MACE-MPA-0 (machine-learned potential) gives Ta2AlCo5 [C222] (-1.2% uniaxial strain along [100]) a lowest optical phonon at the zone centre (negative if imaginary) of 73.68 cm⁻¹.
DFT-r2SCAN gives chalcopyrite silver gallium sulfide (+1.5% [001] uniaxial strain) a lowest optical phonon at the zone centre (negative if imaginary) of 35.41 cm⁻¹, a mean electronic relative permittivity of 6.262 and a long-wavelength refractive index (mean over directions) of 2.502. In experiments on unstrained AgGaS2 (I-42d), the electronic permittivity is 5.7 (optical reflectivity). In experiments on unstrained AgGaS2 (chalcopyrite, I-42d), the refractive index is 2.4.
DFT-PBEsol gives ZnBe6S2Se5 [R3m] (remark: without LO-TO splitting) a highest zone-center phonon of 621 cm-1.
DFT-PBEsol predicts that monoclinic tungsten trioxide [P21/c] (+3% [010] uniaxial strain) (remark: doubtful: the cells may differ in a second way, such as a distortion that only some of them made, so their differences needn't come from the stated change) has a theoretical smallest direct gap of 1.329 eV. When unstrained WO3 (P21/c) is measured, the smallest direct gap is 3.5 eV (direct optical gap, photoelectrochemical).
PBEsol+DMFT predicts that monoclinic lithium manganese(III) oxide [C2/m] (remark: not the ground state) has a largest lasting moment of a d shell in the paramagnet of 3.878 μB and a largest instantaneous moment of a d shell of 3.957 μB.
DFT-HSE06 predicts that WV4Zr [F-43m] (at 9 GPa) has a lowest optical phonon at the zone centre (negative if imaginary) of 169.3 cm⁻¹.
PET-OMat-S (machine-learned potential) predicts that AgZrHfMg [P4mm] has a bulk modulus of 73 GPa.
OFR2 gives Ga2Ir2Sc [I4/mmm] a theoretical band gap of 0.00 eV.
r2SCAN-L predicts that Heusler GaRu2Nb has a density of states within about 0.2 eV of the Fermi level of 0.058 states/eV per atom.
DFT (LDA) gives Cu2SrGeP [I4mm] (cell parameters taken from SrPd2GeP) a density of states within about 0.2 eV of the Fermi level of 0.277 states/eV per atom.
SCAN+rVV10 predicts that Co4TiSc [F-43m] has a volume of 12.2 Å³/atom.
HISS predicts that Fe4Y3LaC4 [I4mm] has a theoretical band gap of 0.00 eV.
PET-OMat-S (machine-learned potential) predicts that B1 hafnium carbide has a volume of 12.5 Å³/atom.
M08-SO predicts that TiCdLiNaO4 [I-4] (biaxial ε∥ = -3%, (001) plane) has a theoretical smallest direct gap of 7.658 eV.
DFT-PBEsol gives HgMg6O7 [Immm] a transverse speed of sound in a polycrystal of 3.966 km/s and an elastic Debye temperature of 606.0 K.
DFT-HSE06 predicts that boron antimonide (BSb) [P63mc] has a theoretical band gap of 1.35 eV.
DFT-PBEsol gives MgAuCsTe2 [Cmme] an elastic Debye temperature of 115.9 K.
DFT-PBEsol predicts that NiMg2O3 [Immm] (-1% [100] uniaxial strain) has a highest zone-centre vibration of the computed cell of 544.0 cm⁻¹, a largest spin moment on one atom of 1.450 μB, an energy relative to the unstrained cell of 0.836 meV/atom and a uniaxial stress, positive in tension of -2.946 GPa.
PET-OMat-S (machine-learned potential) predicts that AlGa2As2Sb [P3m1] has an elastic constant C44 of 29.87 GPa, a Poisson's ratio (Hill average) of 0.246, a Vickers hardness (empirical estimate) of 4.913 GPa, a longitudinal speed of sound in a polycrystal of 4.547 km/s, a transverse speed of sound in a polycrystal of 2.640 km/s and an elastic Debye temperature of 294.5 K.
r2SCAN+D4 gives SbInO3 [Pnma] a mean electronic relative permittivity of 5.415 and a long-wavelength refractive index (mean over directions) of 2.327.
rVV10 predicts that Sn3S5Se [Cm] has a bulk modulus of 36 GPa.
PET-OMAD-S (machine-learned potential) predicts that ScZr2Al [I-4m2] has a shear modulus (Hill average) of 44.22 GPa, a Young's modulus (Hill average) of 112.5 GPa, an elastic constant C11 of 121.3 GPa, an elastic constant C12 of 76.19 GPa, an elastic constant C13 of 54.30 GPa and an elastic constant C33 of 129.5 GPa.
optB88-vdW gives gold(III) phosphate (AuPO4) [I-4] (remark: doubtful: it includes the strain energy of another functional's geometry) a formation energy of -1.17 eV/atom.
DFT-PBEsol predicts that defect stannite zinc gallium selenide [I-42m] has a volume of 23.4 Å³/atom.
DFT-HSE06 predicts that Zn3CaSe3Te [R3m] has an electron effective mass of 0.17 m_e.
DFT-r2SCAN predicts that Mg5S4Se [R3m] (remark: without LO-TO splitting) has a highest zone-center phonon of 410 cm-1.
PET-OMat-S (machine-learned potential) predicts that TiGe [P4/mmm] has a volume of 15.9 Å³/atom.
DFT-r2SCAN predicts that monoclinic silver carbonate (at 4 GPa) has a longest distance from O to its first shell of neighbours of 1.301 Å and a change in volume of -6.367 %.
WC gives Li4CuNBrCl [Imm2] (-1% biaxial strain in the (010) plane) an energy relative to the unstrained cell of 1.181 meV/atom and a mean in-plane stress, positive in tension of -1.177 GPa.
WC predicts that NbGaSr2O6 [I4/m] has a theoretical band gap of 3.53 eV. As measured, NbGaSr2O6 (I4/m) has a band gap of 3.8 eV (powder, diffuse reflectance).
DFT-HSE06 predicts that chalcopyrite zinc tin arsenide (biaxial ε∥ = -0.5%, (001) plane) has a lattice constant a of 5.855 Å, a lattice constant c of 11.85 Å, a density of 5.462 g/cm³, a mean distance to the nearest neighbour of 2.513 Å, a shortest distance from Sn to its first shell of neighbours of 2.615 Å and a longest distance from Sn to its first shell of neighbours of 2.615 Å. When unstrained ZnSnAs2 (I-42d) is measured, the density is 5.533 g/cm³ (X-ray). When unstrained ZnSnAs2 (chalcopyrite, I-42d) is measured, a = 5.851, c = 11.704 Å (298 K).
r2SCAN+rVV10 gives Sc4SnTe7 [P-3m1] a hole mass (harmonic mean over directions) of 0.523 m_e.